Calculated properties

ScInGa2O6 (P-3m1), -2% biaxial strain in the (10-10) plane by PBEsol → total (electronic + ionic) dielectric constant 18
cubic perovskite ZnRbF3 by PBEsol → total (electronic + ionic) dielectric constant 8
TiSnSr2O6 (I4/m) by PBEsol → total (electronic + ionic) dielectric constant 31
GeZrO4 (Cmmm), uniaxial ε_[010] = +2%, ε⊥ = 0 by PBEsol → total (electronic + ionic) dielectric constant 29
KCsHCl (P4mm), uniaxially strained by +2.4% along [001] by PBEsol → total (electronic + ionic) dielectric constant 6
KH2PO3Te (Cm) by PBEsol → total (electronic + ionic) dielectric constant 7
LiGaF4 (P-43m) by PBEsol → total (electronic + ionic) dielectric constant 8
SnSi7C8 (Pm) by PBEsol → total (electronic + ionic) dielectric constant 11
NaCl-type NaBr, biaxially strained by +2.4% in the (001) plane, cell otherwise fixed by PBE → total (electronic + ionic) dielectric constant 8; vs observed: unstrained NaBr (Fm-3m): static permittivity = 6.4
Al4PAs3 (R3m), biaxially strained by +3% in the (0001) plane, cell otherwise fixed by PBEsol → total (electronic + ionic) dielectric constant 12
CoVSi (F-43m), uniaxially strained by +2% along [001] by PBE (remark: doubtful) → total (electronic + ionic) dielectric constant 44
Ba3ZrSn2O9 (P4/mmm) by PBEsol → total (electronic + ionic) dielectric constant 30